Simulation summary

We ran r2SCAN+rVV10 on AgI<sub>8</sub>Br [C2] and found that its D<sub>calc</sub> is 5.24 g/cm³ and its formation energy with respect to competing phases is 11 meV per atom.
When Na2CdPb [F-43m] is calculated with PBE, the D<sub>calc</sub> is 5.74 g/cm³, the formation energy with respect to competing phases is -9 meV per atom, the cohesive energy is 1.62 eV/atom and the density of states at the Fermi energy is 0.21 per eV per atom.
When ScZn<sub>3</sub>RbS<sub>5</sub> [R3m] is calculated with HSEsol, the average volume per atom is 21.0 Å3/atom.
When Cs3P7 [P41] is calculated with a learned potential, on a structure that the potential relaxed and DFT didn't, the volume after relaxation with a machine-learning interatomic potential instead of DFT is 33.00 Å3/atom, the energy of formation ΔE<sub>f</sub> from a machine-learned interatomic potential at the geometry optimized with that potential rather than DFT is -0.487 eV/atom and the MLIP energy above competing phases (MLIP-relaxed structure, no DFT relaxation) is 20 meV per atom.
When CdLaSbO [P4/nmm] is calculated with r2SCAN+rVV10, the average volume per atom is 22.7 Å3/atom.
When Al<sub>2</sub>BaGeSe<sub>6</sub> [P1] is calculated with HSEsol, the total magnetic moment per atom is 0.00 μ_B/atom.
When ErReSi [Cmcm] is calculated with r2SCAN, the average volume per atom is 18.1 Å3/atom.
When Tl<sub>3</sub>SbS<sub>4</sub> [P-1] is calculated with PBE, the total magnetic moment per atom is 0.00 μ_B/atom.
When Ga<sub>3</sub>Mg<sub>2</sub>Lu<sub>3</sub>Li [Amm2] is calculated with r2SCAN, the total magnetic moment per atom is 0.00 μ_B/atom.
We ran HSE06 on LiCsF<sub>2</sub> [Fd-3m] and found that its formation energy is -2.79 eV/atom.
When CaCl<sub>2</sub>·6H<sub>2</sub>O [P321] is calculated with r2SCAN+D3, the average volume per atom is 9.7 Å3/atom. Experiment gives it a volume of 10.11 Å³/atom (diffraction).
When TlV<sub>2</sub>O<sub>13</sub>I<sub>3</sub> [Ima2] is calculated with r2SCAN+rVV10, the average volume per atom is 14.6 Å3/atom. Experiment gives TlV2O13I3 (Ima2) a volume of 15.23 Å³/atom (293 K, diffraction).
We ran PBE on Be<sub>3</sub>FeMn<sub>2</sub> [R-3m] and found that its total magnetic moment per atom is 0.00 μ_B/atom.
We ran HSE06 on barium sulphate [C2/c] and found that its total magnetic moment per atom is 0.00 μ_B/atom.
We ran r2SCAN on HgHf<sub>2</sub>Se [P6<sub>3</sub>/mmc] and found that its D<sub>calc</sub> is 12.77 g/cm³, its formation energy with respect to competing phases is 117 meV per atom, its cohesive energy is 4.54 eV/atom and its density of states at the Fermi energy is 0.61 per eV per atom.
We ran r2SCAN on NbBaKO<sub>4</sub> [P-3m1] (spin-restricted) and found that its average volume per atom is 19.4 Å3/atom.
We ran r2SCAN on PbInTi<sub>6</sub> [Fm-3m] and found that its D<sub>calc</sub> is 6.68 g/cm³, its cohesive energy is 4.32 eV/atom and its density of states at the Fermi energy is 0.58 per eV per atom.
When WNbC<sub>2</sub> [Pnma] is calculated with PBE, the total magnetic moment per atom is 0.00 μ_B/atom.
When AuLaGe [P6<sub>3</sub>/mmc] is calculated with PBE, the D<sub>calc</sub> is 9.32 g/cm³, the formation energy with respect to competing phases is 7 meV per atom, the cohesive energy is 4.55 eV/atom and the density of states at the Fermi energy is 0.30 per eV per atom.
We ran r2SCAN on ZnBa<sub>2</sub>Si<sub>3</sub> [P6/mmm] and found that its formation energy is -0.50 eV/atom.
We ran r2SCAN on AuRbS<sub>2</sub> [Pmmm] and found that its total magnetic moment per atom is 0.00 μ_B/atom.
When TaWOs6 [P63/mmc] is calculated with PBE, the formation energy is -0.08 eV/atom.
When BaLa2Os2ON6 [I4/mmm] is calculated with the learned potential PET-MAD, at its own relaxed structure and not DFT's, the volume of the structure optimised with an ML potential alone is 13.49 Å3/atom, the formation energy of the structure optimised solely with a machine-learnt potential is -0.893 eV/atom and the MLIP hull distance at the MLIP-optimized geometry is 148 meV per atom.
We ran PBE on AgMnCrTe4 [Imma] and found that its formation energy is -0.18 eV/atom.
We ran r2SCAN on cubic rubidium lead trichloride and found that its G is 10 GPa and its E-modulus is 25 GPa.
We ran HSE06 on silver tetrathiophosphate [C2] and found that its calculated lowest direct bandgap is 2.72 eV. When Ag3PS4 (Pmn21) is measured, the band gap is 2.43 eV (powder, diffuse reflectance).
When CrGd<sub>3</sub>S<sub>6</sub> [C2/m] is calculated with PBE, the largest site-resolved magnetic moment is 6.88 μ_B, the magnetic polarization J is 0.22 T and the energy change from FM to the most stable non-FM ordering is -6 meV per magnetic atom.
When BeTi<sub>2</sub>O<sub>10</sub>As<sub>2</sub> [Fdd2] is calculated with r2SCAN, the formation energy is -2.31 eV/atom.
When Na<sub>2</sub>MgN<sub>12</sub> [P2/m] is calculated with HSE06, the calculated lowest direct bandgap is 4.98 eV.
When LuNi2RhB2 [Imma] is calculated with r2SCAN, the average volume per atom is 11.2 Å3/atom.
When TlMnO(OH)3 [C2] (double counting: following, kelvin: 600) is calculated with PBEsol+DMFT at 600 K, the magnetic-ion character at the poorer band edge in DMFT, set to 0 if gapless or if a wide band determines the gap is 36 %.
When Ti3BeN [Cmcm] is calculated with r2SCAN, the D<sub>calc</sub> is 4.41 g/cm³, the formation energy with respect to competing phases is -4 meV per atom, the cohesive energy is 5.48 eV/atom and the density of states at the Fermi energy is 0.82 per eV per atom.